Simulation summary

C (Fd-3m); PBE; calculated smallest valence-to-conduction band gap at the same k-point 5.639 eV; vs experiment: smallest direct gap = 7.12 eV (diamond, single crystal, 133 K, reflectance)
VMnFe4 (P-6m2); WC (remark: doubtful); largest local spin magnetic moment μ_spin 3.017 Bohr magnetons
Zn2SSe (P-4m2), +2.4% biaxial strain in the (110) plane, other dimensions held; GW (G₀W₀@PBEsol); calculated smallest valence-to-conduction band gap at the same k-point 2.098 eV
TiPd2Cd (P4/mmm); MACE-MPA-0 (machine-learned potential); elastic constant C44 54.12 GPa; polycrystalline Poisson's ratio ν (Hill average) 0.360
NbFeSb (F-43m), +4.5% uniaxial strain along [001]; PBEsol; strain energy Es 28.29 meV per atom; uniaxial stress (tension positive) 11.45 GPa
HfPd5 (F-43m); MS2; calculated band gap 0.0 eV
alpha-GeTe (R3m), +0.8% biaxial strain in the (0001) plane; PBEsol; average volume per atom 26 Å³/atom; vs experiment: unstrained GeTe (Fm-3m): volume = 27.16 Å³/atom (diffraction)
Li2C3 (C2/m); PBE; formation energy 0.2 eV per atom
Ta3Nb3C4 (P3m1); PBE; crystallographic density Dx 11.16 g/cm³; mean nearest-neighbour distance 2.197 Å; lattice parameter along the a axis 3.143 Å; c lattice constant 30.26 Å; mean distance between the Nb site and its first-shell neighbors 2.223 Å
TiMnMoO7 (P-1); PBE+U; formation energy -2.3 eV per atom
Ba4HfSnO8 (C2/m); HSE06@PBE; calculated smallest valence-to-conduction band gap at the same k-point 5.280 eV
Ti4CN3 (C2/m); PBEsol; average volume per atom 9 Å³/atom
TiZrC2 (R-3m); rev-vdW-DF2; average volume per atom 11 Å³/atom
WO3 (Pm-3m), -0.8% biaxial strain in the (111) plane; HSE06@PBE; calculated band gap 2.2 eV; vs experiment: WO3 (P21/c): band gap = 2.7 eV (n-type)
InAlPCl (R3m); PBE+D3(BJ); average electron effective mass 0.36 m₀
AuNi2 (Immm); PBEsol; lowest optical phonon frequency at Γ (imaginary shown as negative) 138.0 1/cm